Task: estimate the r²SCAN+rVV10 result for rhombohedral In3Se2 (space group R-3m).
Answer: atomic volume 26.4 Å^3/atom

Task: estimate the r2SCAN meta-GGA result for orthorhombic Y2Pd3Ga4 (space group Pbcn).
Answer: atomic volume 17.9 Å^3/atom

Q: What does r2SCAN meta-GGA give for tetragonal Ti3BiTe (space group P4/nmm)?
A: The atomic volume is 24.7 Å^3/atom.

Task: estimate the r2SCAN meta-GGA result for Hf4ON (space group P21/c).
Answer: atomic volume 15.3 Å^3/atom

Q: What does OFR2 give for orthorhombic HfTaN2 (space group Pbcm)?
A: The atomic volume is 11.0 Å^3/atom.

Q: What does r2SCAN meta-GGA give for monoclinic ScZr2Te4 (space group C2/m)?
A: The atomic volume is 28.0 Å^3/atom.

Q: What does vdW-DF-cx give for SrCu (space group P63/mmc)?
A: The atomic volume is 30.1 Å^3/atom.

Q: What does r2SCAN meta-GGA give for monoclinic Ba2Hf3O8 (space group C2/m)?
A: The atomic volume is 16.4 Å^3/atom.

Q: What does r2SCAN meta-GGA give for hexagonal YMgAl (space group P-62m)?
A: The atomic volume is 23.7 Å^3/atom.

Q: What does HSE06 hybrid DFT give for Ca3Ga3TaSi2O14 (space group P321)?
A: The atomic volume is 12.4 Å^3/atom.
Experimentally, it has a volume of 12.34 Å³/atom (293 K, diffraction).

Q: What does r²SCANh give for tetragonal Ag16InB15Se32 (space group I-4)?
A: The atomic volume is 19.5 Å^3/atom.

Task: estimate the r2SCAN meta-GGA result for trigonal CeAl2Ge2 (space group P-3m1).
Answer: atomic volume 22.0 Å^3/atom

Q: What does HSE06 hybrid DFT give for triclinic La8TaV7O32 (space group P1)?
A: The atomic volume is 14.0 Å^3/atom.

Task: estimate the r²SCAN+rVV10 result for orthorhombic Ca3MgTe4 (space group Cmmm).
Answer: atomic volume 30.5 Å^3/atom

Q: What does HSE06 hybrid DFT give for monoclinic Cr2TiO5 (space group C2/c)?
A: The atomic volume is 10.1 Å^3/atom.

Task: estimate the r2SCAN meta-GGA result for Cu2BeGeSe4 (space group I-4).
Answer: atomic volume 20.3 Å^3/atom